First-principles data

With MACE-MPA-0 (machine-learned potential), we obtain for Li2SrOsO6 (Fm-3m) a formation energy per atom of -1.58 eV atom⁻¹.
With GGA-PBEsol, we obtain for SnSi7 (R3) (+3% biaxial strain in the (0001) plane) an elastic strain energy of 15.39 meV per atom and a mean in-plane normal stress in the tension-positive convention of 4.000 GPa.
Calculations on CuSbS (Pnma) with GGA-PBEsol yield a G_VRH of 23.50 GPa, an isotropic Young's modulus in the Voigt–Reuss–Hill (VRH) scheme of 63.03 GPa, a Hill-averaged Poisson ratio of 0.341, a speed of sound (longitudinal, polycrystalline) of 4.202 km s⁻¹, a polycrystalline transverse sound velocity of 2.065 km s⁻¹ and a θ_D from elastic constants of 247.0 K.
With GGA-PBEsol, we obtain for CaIn2TiO6 (R3) (at 6 gigapascals) (remark: without LO-TO splitting) a highest optical phonon frequency at Γ of 659 1/cm.
With GGA-PBEsol, we obtain for B3N2P (Imm2) (remark: doubtful) a hole effective mass (harmonic mean over directions) of 0.320 m0.
Calculations on Y2CoPdC (P4/mmm) with HSE yield an average volume per atom of 17.5 Å^3/atom.
With GGA-PBEsol, we obtain for NbCuIn2 (P4/mmm) a θ_D from elastic constants of 345.4 K.
Calculations on Ga3AlP2As2 (P3m1) (+2.4% [1-100] uniaxial strain) with GGA-PBEsol yield an elastic strain energy of 4.675 meV per atom and a uniaxial stress σ (positive in tension) of 2.919 GPa.
Calculations on SrLa2SnO6 (R-3) with r²SCAN yield a length of lattice vector a of 6.122 angstrom, a c of 14.45 angstrom, a ρ of 6.162 g/cm³ and a mean nearest-neighbor separation of 2.173 angstrom.
Calculations on HfSi2GeO8 (Cmm2) with MGGAC yield a conduction-band effective mass of 0.57 m0.
With optB86b-vdW, we obtain for TaZnAl2 (I-4m2) an average volume per atom of 15.6 Å^3/atom.
Calculations on orthorhombic LaTaO4 (ε_biax = -3.6% in the (010) plane) with r²SCAN yield an ε_s of 53.2. Experiment gives unstrained LaTaO4 (monoclinic P21/c) a static permittivity of 21.2 (ceramic, 300 K, infrared reflectivity fit).
With GGA-PBEsol, we obtain for Cu2ZnGeS3Te (Cm) an average volume per atom of 20.0 Å^3/atom.
With PET-MAD-S 1.6 (machine-learned potential), we obtain for Hf5ZrGa2N2 (Amm2) an average volume per atom of 16.4 Å^3/atom.
Calculations on Sc3As2S (Immm) (at 5 gigapascals) with r²SCAN yield a length of lattice vector a of 3.751 angstrom, a cell length b of 5.310 angstrom, a c of 11.25 angstrom, a ρ of 4.693 g/cm³, a mean nearest-neighbor separation of 2.648 angstrom and a shortest Sc nearest-neighbour distance of 2.641 angstrom.
With TASK, we obtain for PNSe (I2_12_12_1) a hole effective mass (harmonic mean over directions) of 0.950 m0.